compound & space group & case & lab value & method & remark & result \\
\hline
orthorhombic WSSe & Imm2, #44 & two-dimensional crystal, 1 monolayer & - & rev-vdW-DF2 & - & ionization potential (IP) 5.48 eV \\
B2 MgAu & Pm-3m & (110) surface, 11.5 Å film & - & GGA-PBEsol & - & avg. NN distance r$_{NN}$ 2.794 angstrom; height difference between the highest and lowest nuclei in the film 9.326 angstrom; smallest interatomic separation 2.752 angstrom \\
PtBiTe & P213 & (001) surface, 6.8 Å film & - & GGA-PBE & - & avg. NN distance r$_{NN}$ 2.710 angstrom; height difference between the highest and lowest nuclei in the film 5.363 angstrom; smallest interatomic separation 2.644 angstrom \\
Ti3TaSi8 & Cm & Hf substituting for Ti (site 1 of 2), 1 in 6 & - & GGA-PBEsol & - & substitution energy E$_{sub}$ 0.13 eV \\
rhombohedral GeGaSbTe$_{4}$ & R3m, #160 & - & - & DFT-LDA & - & electronic density of states near the Fermi level (within about 0.2 eV) 0.402 states/eV per atom \\
tetragonal SnCdS$_{2}$ & P4/mmm, #123 & - & - & GGA-PBEsol & - & theoretical E$_{gap}$ 0.00 eV \\
alpha-PbO2-type GeO$_{2}$ & - & - & GeO2 (P42/mnm): volume = 9.23 Å³/atom (diffraction) & MACE-MPA-0 (machine-learned potential) & - & atomic volume 9.6 Å³ per atom \\
rock-salt PbSe & Fm$\bar{3}$m, #225 & phosphorus replacing selenium (P$_{\mathrm{Se}}$), 1/16 substitution & - & WC & doubtful: it includes the strain energy of another functional's geometry & substitution energy E$_{sub}$ 1.92 eV \\
Mo2S3Te & P21/m & - & - & DFT-LDA & - & theoretical E$_{gap}$ 0.32 eV \\
monoclinic FeNi & C2/m, #12 & (001)-oriented surface, 4.3 Å thick film & - & GGA-PBEsol & - & electron work function 4.27 eV \\
bcc Fe & Im-3m & (001) surface, 9.9 Å film & Fe (Im-3m): mean surface energy = 2 J/m² & r²SCAN & doubtful: it includes the strain energy of another functional's geometry & γ$_{surf}$ 2.32 J/m² \\
wolframite-type WNiO$_{4}$ & - & neutral tungsten antisite on the nickel site (W$_{\mathrm{Ni}}$), 24-atom supercell, referenced to the pure elements & - & GGA-PBEsol & not the ground state; doubtful & ΔE$_{f}$ -0.78 eV \\